Calculated properties

1. Fe₃Ir₃Co₈ [No. 65], -3% [010] uniaxial strain: DFT (r2SCAN) (remark: doubtful) strain energy 4.629 meV atom⁻¹, tension-positive uniaxial stress -3.692 GPa
2. Ga [R-3m]: MACE-MPA-0 (machine-learned potential) average volume per atom 23.2 Å^3/atom [expt.: Ga (Cmcm): volume = 18.63 Å³/atom (220 K, diffraction)]
3. Hf5ZrZn2O2 [Amm2], at 16 GPa: DFT (r2SCAN) maximum first-shell bond length around zirconium 2.224 Å, volume change -8.177 %
4. LaFeO₃ [No. 74]: PBEsol+U computed lowest direct bandgap 2.885 eV
5. LaPt₅ [No. 160]: DFT (r2SCAN) DOS near EF (about ±0.4 eV) 0.908 states/eV per atom
6. Ta₆InBi [No. 200]: DFT (r2SCAN) theoretical density 15.43 g/cc, mean nearest-neighbor separation 2.736 Å, a-axis lattice constant 5.333 Å, Ta-site bond length averaged over the 14 nearest neighbours 3.099 Å
7. K₂CeF₆ [No. 189]: DFT-PBEsol elastic stiffness constant C33 119.4 GPa, elastic stiffness constant C44 15.07 GPa, ν_VRH 0.311, longitudinal sound velocity vl (polycrystalline) 4.293 km/s, polycrystalline transverse sound velocity 2.250 km/s, θD from elastic constants 303.2 K
8. orthorhombic perovskite MgTiO₃: DFT (r2SCAN) strong-absorption onset (α = 10 μm⁻¹) 3.238 eV, optical reflectivity at a wavelength of 589 nm 18.70 %, real part of the complex refractive index at 589 nm 2.524, extinction coefficient κ (λ = 589 nm) 0.000, real part of the complex refractive index at 193 nm 2.051, extinction coefficient κ (λ = 193 nm) 0.846 [expt.: MgTiO3 (geikielite (hexagonal), R-3): refractive index = 2.19 (mean index)]
9. CrPt5 [Cmmm]: MACE-MPA-0 (machine-learned potential) shear modulus (VRH average) 86.87 GPa, E_Hill 232.9 GPa, ν_VRH 0.341, longitudinal sound velocity vl (polycrystalline) 4.380 km/s, polycrystalline transverse sound velocity 2.154 km/s, θD from elastic constants 290.8 K
10. MnCo₂PtNi₄ [No. 123]: PBEsol+DMFT long-time d-shell moment in the paramagnet (maximum over sites) 3.193 μ_B, maximum instantaneous local moment of a d shell 3.447 μ_B
11. Ru₆CoNi₃ [No. 99], -3.6% (001) biaxial strain: PET-OMat-S (machine-learned potential) average volume per atom 12.2 Å^3/atom
12. ordered Cd₀.₇₅Hg₀.₂₅Se₀.₂₅S₀.₇₅ [No. 44]: Stillinger-Weber (force field) bulk modulus B 60 GPa
13. Ba₂Cu₂Cd₂Te₅ [No. 1], under 1 GPa pressure: hybrid DFT (HSE06) computed lowest direct bandgap 1.795 eV, harmonic average of the effective mass of holes over crystal directions 0.370 m0
14. Al₄CO₄ [No. 36], +1% [100] uniaxial strain: v2-sregTM median of the optical transition energies 9.073 eV
15. HfZrV2N4 [R3m]: PET-OMat-S (machine-learned potential) (remark: without LO-TO splitting) ω_max(Γ) 552 1/cm
16. ordered NiGe₀.₂₅Si₀.₇₅ [No. 99]: GFN1-xTB (tight binding) bulk modulus B 88 GPa
17. Co₂Pt₂Ni₃ [No. 12]: PET-OMat-S (machine-learned potential) shear modulus (VRH average) 88.01 GPa, E_Hill 226.0 GPa, ν_VRH 0.284, longitudinal sound velocity vl (polycrystalline) 4.703 km/s, polycrystalline transverse sound velocity 2.583 km/s, θD from elastic constants 371.3 K
18. FeSi [No. 221]: DFT (LDA) (remark: doubtful) DOS near EF (about ±0.2 eV) 0.311 states/eV per atom, average Fermi velocity 1.681 10⁵ m/s
19. Sc₃Se₂S₂ [No. 12]: DFT (LDA) DOS near EF (about ±0.2 eV) 0.469 states/eV per atom
20. Co₃PtCu₄ [No. 10], +0.8% (001) biaxial strain: DFT-PBEsol computed E_gap 0.00 eV
21. NbPt₃ [No. 139]: AM05 DOS near EF (about ±0.2 eV) 0.530 states/eV per atom, average Fermi velocity 4.555 10⁵ m/s
22. HfPdAu₆ [No. 5]: hybrid DFT (HSE06) (remark: doubtful: it includes the strain energy of another functional's geometry) E_f -0.28 eV atom⁻¹
23. Xe [No. 229]: r²SCAN+D4 computed E_gap 6.93 eV [expt.: Xe (solid): band gap = 9.28 eV (ionization to conduction band bottom)]
24. CHF3 [P63], at 8 GPa: r²SCAN+D3(BJ) average volume per atom 8.4 Å^3/atom
25. MgPd₄O₈ [No. 166], under +2.4% shear between [11-20] and [1-100]: hybrid DFT (HSE06) strain energy -80.89 meV atom⁻¹, shearing stress -3.801 GPa
26. AgAuCl₄ [No. 12], +3% [001] uniaxial strain: evGW0@r²SCAN computed lowest direct bandgap 3.449 eV
27. Li₃CuF₆ [No. 146]: SevenNet-0 (machine-learned potential) elastic stiffness constant C44 18.74 GPa, ν_VRH 0.313, longitudinal sound velocity vl (polycrystalline) 5.072 km/s, polycrystalline transverse sound velocity 2.647 km/s, θD from elastic constants 407.2 K
28. BaMgC₂N₄ [No. 166]: DFT-PBEsol conduction-band effective mass 0.73 m0
29. C2H6N4S2 [P21/c]: DFT (LDA) (remark: doubtful: it includes the strain energy of another functional's geometry) E_f -0.27 eV atom⁻¹
30. ordered MoReS₀.₅Se₃.₅ [No. 8], +0.8% [001] uniaxial strain: r²SCAN+D3(BJ) DOS near EF (about ±0.4 eV) 0.177 states/eV per atom, strain energy 0.561 meV atom⁻¹, tension-positive uniaxial stress 1.131 GPa
31. Nb₃MoC₄ [No. 139], constrained to the Zr₃MoC₄ lattice: DFT-PBEsol bulk modulus B 207 GPa
32. U2Cu4Bi5 [I4/mmm]: DFT-PBEsol (remark: not the ground state) average volume per atom 22.2 Å^3/atom